According to r²SCAN+D3(BJ)-ATM, tetragonal Rb<sub>2</sub>KTeH (space group P4/mmm) has a theoretical smallest direct gap of 3.249 eV.

At the LDA level, orthorhombic ZnSnPAs (space group I2<sub>1</sub>2<sub>1</sub>2<sub>1</sub>) shows a theoretical smallest direct gap of 0.161 eV.

At the r²SCANh+SOC level, MgGa2HfO6 (space group R3) (+2.4% uniaxial strain along [11-20], other dimensions held) shows a theoretical smallest direct gap of 5.051 eV.

At the PBEsol level, tetragonal AgInGa<sub>4</sub>S<sub>4</sub>Se<sub>4</sub> (space group P-42m) shows a theoretical smallest direct gap of 0.627 eV.

According to PBEsol, rhombohedral Pb<sub>3</sub>CdSnS<sub>5</sub> (space group R3m) has a theoretical smallest direct gap of 0.213 eV.

According to GW (G₀W₀@r²SCAN), monoclinic SbOCl<sub>2</sub>Br (space group C2/m) has a theoretical smallest direct gap of 3.111 eV.

At the WC level, rhombohedral ordered Ge<sub>0.5</sub>Si<sub>0.5</sub>C (space group R3m) (at p = 10 GPa) shows a theoretical smallest direct gap of 1.945 eV.

At the HISS+SOC level, orthorhombic ordered In<sub>0.8</sub>Ga<sub>0.2</sub>As (space group Imm2) shows a theoretical smallest direct gap of 0.784 eV. Experiment gives In0.8Ga0.2As (alloy, F-43m) a band gap of 0.51 eV (film, 300 K, direct, epitaxial single crystal on (100) GaAs, n = 1e17 to 1e18 cm-3, electroreflectance).

According to DD-PBE0+SOC, LiAgGa2Te4 (space group I-42m) has a theoretical smallest direct gap of 0.731 eV.

At the LDA level, GaAlSSe2 (space group Cc) (-3% biaxial strain in the (001) plane) shows a theoretical smallest direct gap of 1.940 eV.

At the HSE06 level, tetragonal ordered Mg<sub>0.25</sub>Cd<sub>0.25</sub>Zn<sub>0.5</sub>S (space group I-42m) shows a theoretical smallest direct gap of 3.212 eV.

At the HSEsol level, cubic indium mononitride (+1% [110] uniaxial strain) shows a theoretical smallest direct gap of 0.364 eV. In experiments on unstrained InN (zincblende, F-43m), the band gap is 0.61 eV (direct).

At the GW (G₀W₀@HSE06) level, trigonal zinc monoxide (ZnO) (space group P3m1) (+2.4% isotropic strain within the (0001) plane) shows a theoretical smallest direct gap of 2.862 eV. Measurements on unstrained ZnO (adamantine, P63mc) find a band gap of 3.3 eV (300 K).

According to r²SCAN+rVV10, tetragonal magnesium molybdate (MgMoO<sub>4</sub>) (space group I4<sub>1</sub>/amd) has a theoretical smallest direct gap of 4.094 eV. As measured, MgMoO4 (C2/m) has a band gap of 4.97 eV (single crystal, optical absorption edge).

According to LDA, orthorhombic Rb<sub>2</sub>LiBi (space group Cmcm) (+2% biaxial (001) strain at constant perpendicular cell length) has a theoretical smallest direct gap of 0.524 eV.

According to mBJ, monoclinic BaZrAs<sub>2</sub>O<sub>8</sub> (space group C2/m) has a theoretical smallest direct gap of 5.169 eV.